Computed values

Crystal; Space group; experiment; Theory; Result
V5S4; I4/m; -; r2SCAN; E_f -1.04 eV atom⁻¹
KZnAs; P-6m2; KZnAs (P63/mmc): volume 26.43 Å³/atom (diffraction); r2SCAN; volume 26.4 A^3/atom
TaI2ClF6; C2/c; -; rev-vdW-DF2; volume 22.6 A^3/atom
B2O3 (boric oxide); R3; B2O3 (hexagonal, P3121): formation enthalpy -1272.8 kJ/mol (298 K); r2SCAN; E_f -2.50 eV atom⁻¹
AuAsTe; P2_13; -; r2SCAN+rVV10; "crystal density 9.34 g/cm^3; energy of cohesion 3.10 eV atom⁻¹; D(E_F) 0.532 per eV per atom"
NaBa2BiO; P4/mmm; -; r2SCAN+rVV10; "crystal density 6.01 g/cm^3; decomposition energy ΔE_d (compound minus competing phases) 13 meV per atom; energy of cohesion 3.90 eV atom⁻¹"
Sr2YN2; P-3m1; -; r2SCAN+rVV10; E_f -1.19 eV atom⁻¹
Na2HgF4; Pnma; -; r2SCAN; net magnetization 0.00 μB/atom
TeSeO4; P2_1; -; r2SCAN+rVV10; theoretical E_g 3.17 eV
BaAlH5; P21; -; r2SCAN, static, by perturbation theory; "zero-frequency second-order non-linear optical coefficient d of the powder 2.31 pm/V; static SHG coefficient d for parallel polarizations in the optimal direction 3.65 pm/V"
NaLiBi2; Fm-3m; -; r2SCAN+rVV10, from the optical spectrum; intraband plasma energy ħω_p 8.74 eV
NdPt2B2C; I4/mmm; -; r2SCAN+rVV10; E_f -0.71 eV atom⁻¹